## TiO2-II in Pbcn, +0.5% biaxial strain in the (010) plane
PBEsol results
a-axis lattice constant: 4.564 Å
lattice parameter b: 5.470 Å
length of lattice vector c: 4.910 Å
calculated density: 4.327 g/cm³
mean nearest-neighbour distance: 1.875 Å
min. Ti–1NN distance: 1.875 Å
experimental value: TiO2 (Pbcn): a = 4.531, b = 5.501, c = 4.906 Å (powder, on the paper's own axes); unstrained TiO2 (srilankite, Pbcn): density 4.37 g/cm³

## bcc tungsten
PBEsol results
mean density of states in a window of roughly ±0.2 eV centred on EF: 0.454 states/eV per atom
⟨vF⟩: 8.008 10⁵ m/s
direction-averaged Drude plasma frequency: 7.487 eV
bulk resistivity × MFP, directional mean: 8.364 10⁻¹⁶ Ω m²
experimental value: plasma energy 6.4 eV; W (Im-3m): product of resistivity and mean free path 10.1 10⁻¹⁶ Ω m² (film, by Fuchs' model, Fuchs-Sondheimer fit of resistivity against thickness)